DFT results

Task: estimate the DFT-LDA result for an atomically thin sheet of MoSeTe (two layers, parallel, Te over a hollow) (remark: doubtful).
Answer: electron affinity χ 4.73 eV

Task: estimate the r²SCAN result for AgCu3Ni2Sn2 (Pmm2).
Answer: E<sub>form</sub> 0.05 eV/atom

Task: estimate the r²SCAN result for Cu<sub>3</sub>IrPt<sub>2</sub> (P3m1) (remark: doubtful: it includes the strain energy of another functional's geometry).
Answer: E<sub>form</sub> 0.00 eV/atom

Q: What does r²SCAN give for ordered Ta<sub>0.5</sub>Nb<sub>0.5</sub>WS<sub>2</sub>Se<sub>2</sub> (Pm) (1 + 1 superlattice) (remark: doubtful: it includes the strain energy of another functional's geometry)?
A: The E<sub>form</sub> is -0.93 eV/atom.

Q: What does r²SCAN give for Al<sub>4</sub>AsN<sub>2</sub>P (Pm)?
A: The electronic density of states near the Fermi level (within about 0.4 eV) is 0.060 states/eV per atom.

Q: What does r2SCAN+rVV10 give for ordered Hf<sub>0.5</sub>Zr<sub>0.5</sub>Ta<sub>0.5</sub>Nb<sub>0.5</sub>S<sub>4</sub> (P2/m) (1 + 1 superlattice) (remark: doubtful)?
A: The electronic density of states near the Fermi level (within about 0.4 eV) is 0.357 states/eV per atom.

Q: What does MACE-MPA-0 (machine-learned potential) give for MgO<sub>4</sub>Sc<sub>2</sub> (I4/mmm)?
A: The E<sub>form</sub> is -2.99 eV/atom.

Q: What does revPBE give for Ir?
A: The cell volume per atom is 14.6 A^3/atom.
As measured, it has a volume of 14.15 Å³/atom (diffraction).

Q: What does GGA-PBE give for ordered PdSi<sub>0.5</sub>Ge<sub>0.5</sub> (P2<sub>1</sub>/c) (2 + 2 superlattice)?
A: The E<sub>form</sub> is -0.49 eV/atom.

Q: What does PBE+D3(BJ) give for an atomically thin sheet of BiScSe<sub>2</sub>Te (remark: doubtful)?
A: The ionization potential (IP) is 6.19 eV.

Q: What does GGA-PBE give for ordered In<sub>0.25</sub>Ga<sub>0.25</sub>Al<sub>0.5</sub>N (I-4) (1 + 1 superlattice)?
A: The cell volume per atom is 12.1 A^3/atom.

Q: What does GGA-PBE give for ordered Zn<sub>0.5</sub>Hg<sub>0.5</sub>S (Pmn2<sub>1</sub>) (remark: doubtful: it includes the strain energy of another functional's geometry)?
A: The E<sub>form</sub> is -0.47 eV/atom.

Task: estimate the GGA-PBE result for Ta2NbVC4 (P-6m2) (2 + 2 superlattice).
Answer: E<sub>form</sub> -0.17 eV/atom

Task: estimate the PBE+D3(BJ) result for an atomically thin sheet of PtSe<sub>2</sub> (two layers, parallel, Se over Pt).
Answer: unit-cell parameter a 3.705 Å, avg. NN distance r<sub>NN</sub> 2.516 Å, height difference Δz between the highest and lowest atoms 8.228 Å and center-to-center interlayer distance 5.572 Å

Task: estimate the r2SCAN+rVV10 result for ordered W<sub>0.5</sub>Mo<sub>0.5</sub>Se<sub>2</sub> (P-6m2).
Answer: calculated band gap E<sub>g</sub> 1.02 eV
As measured, W0.5Mo0.5Se2 (monolayer, P63/mmc) has an optical gap of 1.57 eV (monolayer, 300 K, photoluminescence).

Task: estimate the revPBE result for ordered Al<sub>0.5</sub>Ga<sub>0.5</sub>P (P-4m2) (3 + 3 superlattice).
Answer: conduction-band effective mass 0.37 m_e

Q: What does GGA-PBE give for Ba3PBi (P63/mmc)?
A: The E<sub>form</sub> is -0.86 eV/atom.

Q: What does r²SCAN give for ordered Cs<sub>0.5</sub>K<sub>0.5</sub>SnP (P3m1) (1 + 1 superlattice)?
A: The cell volume per atom is 31.7 A^3/atom.

Task: estimate the PBE+D3(BJ) result for NbWSe2S2 (P-6m2) (4 + 4 superlattice).
Answer: cell volume per atom 19.2 A^3/atom

Q: What does PBE+D3 give for an atomically thin sheet of Br<sub>2</sub>Cd (two layers, turned 180°, Br over Br)?
A: The electron affinity χ is 4.10 eV.

Task: estimate the rSCAN result for AlCo<sub>2</sub>W (P4/mmm).
Answer: electronic density of states near the Fermi level (within about 0.4 eV) 1.020 states/eV per atom

Task: estimate the PET-OMat-S (machine-learned potential) result for Co<sub>2</sub>Ni<sub>2</sub>PdPt (P3m1) (1 + 1 superlattice).
Answer: incompressibility 195 GPa

Task: estimate the GGA-PBEsol result for Pt (I4/mmm).
Answer: calculated band gap E<sub>g</sub> 0.00 eV
Experimentally, Pt (Fm-3m) has a band gap of 0 eV (a metal, no gap).

Q: What does DFT-LDA give for GeTiZr (Cmcm)?
A: The electronic density of states near the Fermi level (within about 0.4 eV) is 1.155 states/eV per atom.